Simulation summary

Ge3Sn3N8 (No. 146) was studied in PET-OMAD-S (machine-learned potential), where its volume equals 13 Å³ per atom.

Within PBEsol, Cu2Cd (No. 194) is found to have a volume of 14 Å³ per atom.

Within PET-OMat-S (machine-learned potential), MnCoC2O6 (No. 148) is found to have a volume of 10 Å³ per atom.

GeSiO4 (P21/c) (-1.2% biaxial strain in the (010) plane) was studied in PET-MAD-S 1.6 (machine-learned potential), where its volume equals 8 Å³ per atom.

Na3OI (Pm-3m) was studied in PBE+D3, where its volume equals 21 Å³ per atom.

Within rev-vdW-DF2, WGeSiO6 (No. 3) is found to have a volume of 17 Å³ per atom.

Pb2SSe (No. 59) was studied in PBE, where its volume equals 29 Å³ per atom.

BaB6 (Pm-3m) was studied in r²SCAN, where its volume equals 11 Å³ per atom. As measured, it has a volume of 11.11 Å³/atom (diffraction).

Within PBE, AgNiAsBr (No. 160) (external pressure of 4.5 GPa) is found to have a volume of 19 Å³ per atom.

ZnCr2Se4 (Fd-3m) was studied in PBEsol, where its volume equals 20 Å³ per atom.

Within PET-MAD-S 1.6 (machine-learned potential), Li4NbO4 (I4/m) (-3% uniaxial strain along [100]) is found to have a volume of 10 Å³ per atom.

Within PBEsol, Sn2SSe (No. 166) is found to have a volume of 25 Å³ per atom.

rocksalt hafnium(III) nitride was studied in LAK, where its volume equals 12 Å³ per atom. In the lab, it shows a volume of 11.53 Å³/atom (diffraction).

Sr3CoPtO6 (Cc) was studied in PBE+U, where its volume equals 14 Å³ per atom.

Zn2SeTe (No. 160) (ε_[0001] = -2%, uniaxial) was studied in RPBE, where its volume equals 28 Å³ per atom.

Within r²SCAN, Mo2SiGe3 (No. 6) is found to have a volume of 15 Å³ per atom.